L21 Pd2TiIn: calculated and measured properties

Lattice constant a: measured: 6.365 Å | calculated: LAK 6.52 Å; r²SCAN 6.401 Å; LDA 6.299 Å; PBE+D3 6.37 Å; optB88-vdW 6.442 Å; MS2 6.374 Å; HSE 6.406 Å; revPBE+D3 6.332 Å; GGA-PBEsol 6.36 Å; GGA-PBE 6.455 Å; r²SCAN+rVV10 6.376 Å; r²SCAN0 6.396 Å; PBE0 6.421 Å; r²SCAN+D3 6.364 Å